Computed values

The (100) surface of Sc2SiSe (I41/amd) was studied in r2SCAN+rVV10, where its work function equals 4.2 eV.
Within DFT (r2SCAN), CN (No. 194) is found to have a crystallographic density D_x of 1.85 g/cc, an E_hull (compound itself excluded from the hull) of 312 meV per atom and a crystal binding energy relative to isolated atoms of 5.90 eV atom⁻¹.
Within DFT (r2SCAN), AlCo2 (No. 123) is found to have an E_f of -0.3 eV atom⁻¹.
Within DFT (r2SCAN), stannite BeCu2S4Sn is found to have a V/N of 18 Å³ per atom.
The (001) face of Ba4Si3Zn (No. 38) was studied in DFT (r2SCAN), where its surface energy equals 0.3 J/m^2.
AuBaNSr (No. 63) was studied in AFQMC on cohesion (against r2SCAN), where its ΔE_coh (AFQMC − DFT) equals -0.12 eV atom⁻¹.
Within DFT (r2SCAN), the (110) face of GaV8 (No. 139) is found to have a surface energy of 2.2 J/m^2.
PrFe4As12 (Im-3) was studied in DFT (r2SCAN) (remark: 4f moments left out; the magnetic order is undecided), where its maximum on-site magnetic moment equals 0.38 Bohr magnetons, its J_s equals 0.039 T, its absolute value of the spin polarization at E_F equals 96 % and its energetic preference for ferromagnetism over the lowest-lying alternative ordering equals 5 meV per magnetic atom. Measurements on it find an ordered moment of 1.59 μB (filled skutterudite, for Pr, 2 K, in 0.5 T along [001]) and a saturation moment per atom of 0.1353 μB (filled skutterudite, LaFe4P12 type, single crystal, 2 K, SQUID magnetometry).
Within DFT (r2SCAN), MnCo5Ga2 (P4/mmm) is found to have a crystallographic density D_x of 8.79 g/cc, an E_hull (compound itself excluded from the hull) of -24 meV per atom, a crystal binding energy relative to isolated atoms of 4.26 eV atom⁻¹ and a density of states at the Fermi level of 0.39 per eV per atom.
ordered ZnTe0.5Se0.5 (No. 115) was studied in G0W0 from HSE06, where its smallest direct quasiparticle gap from G0W0 on top of HSE06 equals 2.44 eV and its excess of the smallest direct quasiparticle bandgap over the fundamental one in one-shot GW from HSE06 equals 0.00 eV. Experimentally, ZnTe0.5Se0.5 (alloy, F-43m) has a band gap of 2.3 eV.
Within DFT (r2SCAN), the (10-2) face of FeMnSi2 (No. 4) is found to have a surface energy of 1.9 J/m^2.
Ba2MnO6Te (No. 225) was studied in r2SCAN+U, where its incompressibility equals 128 GPa.
The (331) face of antifluorite distrontium silicide was studied in DFT (r2SCAN), where its surface energy equals 0.6 J/m^2.
The (221) face of CoMn3 (No. 63) was studied in DFT (r2SCAN), where its surface energy equals 2.0 J/m^2.
anti-K2NiF4-type Bi2Ca4O was studied in G0W0 with spin-orbit coupling, where its calculated band-gap energy equals 1.5 eV.
Within r2SCAN+D4, the (011) face of O3P4S6 (No. 11) is found to have a surface energy of 0.1 J/m^2.
Within the RPA on the volume (on r2SCAN's orbitals), tetragonal Ni3Ta is found to have a volume in the random-phase approximation of 12.27 Å³ per atom. Experimentally, Ni3Ta (I4/mmm) has a volume of 12.26 Å³/atom (diffraction).
Within DFT (r2SCAN), the (101) surface of Fe3Co (P4/mmm) is found to have a work function of 4.2 eV.
Within DFT (r2SCAN), the (110) face of MgO5Sn2 (No. 63) is found to have an IP of 7.0 eV.
Within DFT (r2SCAN), Dy5Ni2Sb (I4/mcm) is found to have an E_f of -0.6 eV atom⁻¹.
CaMg3O4 (No. 65) was studied in DFT (r2SCAN), where its incompressibility equals 149 GPa.
BeCdP4Si2 (No. 82) was studied in DFT (r2SCAN), where its incompressibility equals 90 GPa.
Within DFT (PBEsol), PdSbSr (No. 62) is found to have a total magnetic moment per atom of 0.0 μB per atom.
Within DFT (r2SCAN), Ba4Ir2O9 (No. 150) is found to have an incompressibility of 87 GPa.
The (100) face of monticellite (calcium magnesium orthosilicate) (No. 62) was studied in DFT (r2SCAN), where its IP equals 4.0 eV.
kesterite Ag2GeS4Zn (No. 82) was studied in hybrid DFT (HSE06), where its total magnetic moment per atom equals 0.0 μB per atom.
CrFO (No. 31) was studied in r2SCAN+U+rVV10, where its modulus of elasticity in shear equals 76 GPa and its modulus of elasticity in tension equals 200 GPa.
cubic antiperovskite AsNSr3 was studied in AFQMC on cohesion (against r2SCAN), where its ΔE_coh (AFQMC − DFT) equals -0.13 eV atom⁻¹.
Within DFT (r2SCAN), Sr3Ni3Ga4 (C2/m) is found to have a V/N of 22 Å³ per atom.
Within DFT (r2SCAN), Rb3Mg2H7 (I4/mmm) is found to have a modulus of elasticity in shear of 18 GPa and a modulus of elasticity in tension of 44 GPa.
Within hybrid DFT (HSE06), Mg4ZnS5 (R3m) is found to have a total magnetic moment per atom of 0.0 μB per atom.
fcc nickel was studied in DFT (r2SCAN), where its total magnetic moment per atom equals 0.7 μB per atom. When it is measured, the saturation moment per atom is 0.6 μB (bulk value).